{"compound": "AlCo", "system": "slab model of the (110) surface, about 10 Å thick, with Pt for the outermost Al", "method": "PBE", "net magnetization [Bohr magnetons per atom]": 0.48}
{"compound": "CoSrO2", "space_group": "P3121", "method": "r²SCAN", "net magnetization [Bohr magnetons per atom]": 0.75}
{"compound": "Fe3Co2", "system": "(0001) film, about 8 Å thick ({111} on the underlying cubic axes), with Pd for the outermost Co", "method": "PW91", "net magnetization [Bohr magnetons per atom]": 2.06}
{"compound": "CrF2", "space_group": "P21/c", "system": "(0 0 1) slab, 9.4 Å film", "method": "r²SCAN", "net magnetization [Bohr magnetons per atom]": 1.33}
{"compound": "Mn3As2", "space_group": "C2/m", "observed": "net moment = 0.198 μB/atom (in a field of 10 kOe, at a low temperature, by magnetometry, on a powder)", "method": "LDA", "net magnetization [Bohr magnetons per atom]": 1.04}
{"compound": "FeCo", "system": "slab model of the (110) surface, about 10 Å thick, with Hf for the outermost Fe", "method": "PBEsol", "net magnetization [Bohr magnetons per atom]": 1.35}
{"compound": "MnP", "system": "slab model of the (100) surface, about 8 Å thick, with As for the outermost P", "method": "PBEsol", "net magnetization [Bohr magnetons per atom]": 0.98}
{"compound": "NiPd", "space_group": "Pmmn", "system": "(1 0 0) slab, 5.4 Å film", "method": "vdW-DF-cx", "net magnetization [Bohr magnetons per atom]": 0.56}
{"compound": "molysite (FeCl3)", "space_group": "R-3", "system": "2D slab, 2 layers", "method": "LDA", "remark": "not the ground state", "net magnetization [Bohr magnetons per atom]": 1.25}
{"compound": "H4MnO2Cl2", "space_group": "C2/m", "method": "TPSS", "net magnetization [Bohr magnetons per atom]": 0.56}
{"compound": "Cr2VTe4", "space_group": "C2/m", "system": "(001) surface, 12.3 Å film", "method": "PBE", "net magnetization [Bohr magnetons per atom]": 1.28}
{"compound": "VPBr", "space_group": "P3m1", "method": "LDA", "net magnetization [Bohr magnetons per atom]": 0.34}
{"compound": "TiNi3ZnSiO8", "space_group": "R3m", "method": "PBE+U", "net magnetization [Bohr magnetons per atom]": 0.43}
{"compound": "CoLaSi", "space_group": "P4/nmm", "method": "PBE", "net magnetization [Bohr magnetons per atom]": 0.10}
{"compound": "SnNiTl2Te4", "space_group": "I-42m", "system": "(1 0 0) slab, 12.5 Å film", "method": "PBEsol", "net magnetization [Bohr magnetons per atom]": 0.14}
{"compound": "Fe2Cr", "space_group": "P-3m1", "method": "r²SCAN", "remark": "doubtful", "net magnetization [Bohr magnetons per atom]": 1.33}
{"compound": "CoFe2", "system": "slab model of the (001) surface, about 12 Å thick ({110} on the underlying cubic axes), with Ru for the outermost Fe", "method": "PBEsol", "net magnetization [Bohr magnetons per atom]": 1.52}
{"compound": "Cu2NiCo3", "space_group": "C2/m", "system": "(1 0 0) slab, 6.2 Å film", "method": "PBE", "net magnetization [Bohr magnetons per atom]": 0.98}
{"compound": "MoVO5", "space_group": "P4/n", "system": "2D slab, 2 layers", "method": "vdW-DF-cx", "net magnetization [Bohr magnetons per atom]": 0.13}
{"compound": "L12 PdNi3", "system": "(1 1 1) slab, 6.3 Å film", "method": "PBE", "net magnetization [Bohr magnetons per atom]": 0.66}
{"compound": "Co2Fe", "space_group": "P-3m1", "system": "(0001) slab, 12.3 Å film", "method": "LDA", "net magnetization [Bohr magnetons per atom]": 1.86}
{"compound": "NiCoMn2", "space_group": "P4/mmm", "system": "(1 1 0) slab, 4.0 Å film", "method": "BLYP", "net magnetization [Bohr magnetons per atom]": 2.11}
{"compound": "α-Fe", "system": "(0 0 1) slab, 11.3 Å film", "method": "PBEsol", "net magnetization [Bohr magnetons per atom]": 2.50}
{"compound": "LiFeAs", "space_group": "P4/nmm", "system": "(100) surface, 3.8 Å film", "method": "vdW-DF-C09", "net magnetization [Bohr magnetons per atom]": 0.73}
{"compound": "Pd3Ni", "space_group": "Pm-3m", "method": "r²SCAN", "remark": "doubtful", "net magnetization [Bohr magnetons per atom]": 0.52}
{"compound": "Ni2Fe5", "space_group": "C2/m", "method": "WC", "net magnetization [Bohr magnetons per atom]": 1.79}
{"compound": "MnNaF4", "space_group": "P21/c", "system": "(0 0 1) slab, 8.4 Å film", "method": "PBEsol+U", "net magnetization [Bohr magnetons per atom]": 0.67}
{"compound": "Fe3Co3LiSi2Ge2", "space_group": "R3m", "method": "rSCAN", "net magnetization [Bohr magnetons per atom]": 0.67}
{"compound": "NiFe4", "space_group": "I4/m", "observed": "Fe0.8Ni0.2 (alloy): saturation moment per atom = 2.22 μB", "method": "PBEsol", "net magnetization [Bohr magnetons per atom]": 2.16}
{"compound": "bcc Co", "observed": "saturation moment per atom = 1.41 μB (bcc)", "method": "r²SCAN", "net magnetization [Bohr magnetons per atom]": 1.91}
{"compound": "rutile CrO2", "space_group": "P42/mnm", "system": "(0 0 1) slab, 5.8 Å film", "method": "r²SCAN", "net magnetization [Bohr magnetons per atom]": 0.67}
{"compound": "AlVLi2O4", "space_group": "Pmmn", "system": "(1 0 0) slab, 10.1 Å film", "method": "PBE+U", "net magnetization [Bohr magnetons per atom]": 0.25}